{"compound": "alpha-tin", "space_group": "Fd-3m", "method": "CHGNet 0.3.0 (machine-learned potential)", "V/N [Å^3/atom]": 37, "observed": "volume 34.19 Å³/atom (diffraction)"}